Experimentally, ScPt (Pm-3m) has a volume of 17.45 Å³/atom (diffraction). B2 ScPt was studied in r²SCAN, where its V/N equals 17.7 Å3/atom. Within r2SCAN+rVV10, PrEuTe2 [R-3m] is found to have a V/N of 33.1 Å3/atom. Ba2FeO3Br [P4/nmm, #129] was studied in r2SCAN+U+rVV10, where its V/N equals 18.6 Å3/atom. Heusler Co2ZnGe was studied in r²SCAN, where its V/N equals 11.5 Å3/atom.